compound, space group, case, measured, functional, remark, result
ReSSe, P-6m2, in the unit cell of WSSe, -, PBE+D3(BJ), -, mean nearest-neighbour (NN) spacing 2.454 Å; average Re-site bond length (6 nearest neighbors) 2.471 Å
BaZnO2 (barium zincate), P3121, "+1.5% biaxial strain parallel to (0001), zero out-of-plane strain", -, CHGNet 0.3.0 (machine-learned potential), -, strain energy 4.020 meV atom⁻¹; average in-plane stress (σ_xx + σ_yy)/2 (tensile > 0) 2.335 GPa
RhCuO2, I41/amd, -, -, PET-OMat-S (machine-learned potential), -, lowest zone-center optical phonon frequency (negative if imaginary) -25.50 cm^-1
In3PAs2, Imm2, -, -, PBEsol+D3(BJ), -, E_f -0.15 eV/atom
BiBe2I, P3m1, -, -, HSE, -, calculated lowest direct bandgap 0.290 eV
ZnCdF4, Cmmm, -, -, GGA-PBEsol, -, bulk elastic modulus 100 GPa
Ga3InP4, P-4m2, -, -, SCAN, -, E_f -0.41 eV/atom
L10 NiFe, P4/mmm, -, -, CHGNet 0.3.0 (machine-learned potential), without LO-TO splitting, highest Γ-point phonon frequency 155 cm^-1
BiScY2O6, R3, -, -, SevenNet-0 (machine-learned potential), -, G_H 47.71 GPa; modulus of elasticity (Hill average) 128.0 GPa; C11 226.1 GPa; C12 130.6 GPa; C13 98.97 GPa; C33 149.0 GPa
Sn2Fe3La, P6/mmm, "+1.6% biaxial strain parallel to (0001), zero out-of-plane strain", -, GGA-PBE, -, electronic DOS in a window of about ±0.2 eV centered on the Fermi energy 0.979 states/eV per atom; spin polarisation of the electronic states near the Fermi level -19.24 %; maximum local spin moment 2.406 μB; strain energy 5.707 meV atom⁻¹; average in-plane stress (σ_xx + σ_yy)/2 (tensile > 0) 3.010 GPa
WGeSi2O8, Pmmm, -, -, r²SCAN, -, electronic DOS in a window of about ±0.4 eV centered on the Fermi energy 0.200 states/eV per atom
WTa, Cmme, -, -, optB88-vdW, -, electronic DOS in a window of about ±0.2 eV centered on the Fermi energy 0.695 states/eV per atom; ⟨v_F⟩ 5.803 10⁵ m/s
InGaAlAs3, P3m1, -, -, HSE, -, calculated lowest direct bandgap 1.006 eV
ZrLi2TeO6, R3, -0.8% (0001) biaxial strain, -, r²SCAN+D3(BJ)-ATM+SOC, -, m_e* 0.79 m₀
AlPO4 (aluminum phosphate), I-4, -, "AlPO4 (P3221): formation enthalpy = -1734 kJ/mol (298.15 K, HF solution calorimetry of Juza et al.)", MACE-MPA-0 (machine-learned potential), -, E_f -2.84 eV/atom
In5AlP6, P-4m2, at 6 GPa, -, GGA-PBEsol, -, volume 22.8 Å³/atom
CoAs, Pnma, -, -, GGA-PBEsol, -, electronic DOS in a window of about ±0.2 eV centered on the Fermi energy 0.624 states/eV per atom; G_H 89.35 GPa; modulus of elasticity (Hill average) 230.1 GPa; ν_VRH 0.287; v_L (polycrystal) 5.889 km s⁻¹; shear sound speed (polycrystalline) 3.216 km s⁻¹
Nb2Ti4CN5, P-3m1, -, -, r²SCAN, -, volume 10.0 Å³/atom
YGa2B3N6, P3m1, -, -, PET-MAD-S 1.6 (machine-learned potential), -, lowest zone-center optical phonon frequency (negative if imaginary) -48.60 cm^-1
Al2AsSb, P3m1, in the unit cell of Ga2AsSb, -, GGA-PBEsol, -, mean nearest-neighbour (NN) spacing 2.508 Å; average Al-site bond length (4 nearest neighbors) 2.556 Å
AlGa2As3, P3m1, -, -, GGA-PBE, without LO-TO splitting, highest Γ-point phonon frequency 353 cm^-1
GaLaSe3, Imma, -, -, GGA-PBEsol, doubtful: it includes the strain energy of another functional's geometry, ΔE relative to R-3c 7.70 meV atom⁻¹
HgCd2SeTe2, I-4m2, -, -, r²SCAN, without LO-TO splitting, highest Γ-point phonon frequency 162 cm^-1
CrOCl (chromium(III) oxychloride), -, 2D form, -, BLYP, -, magnetization M 1.00 μB/atom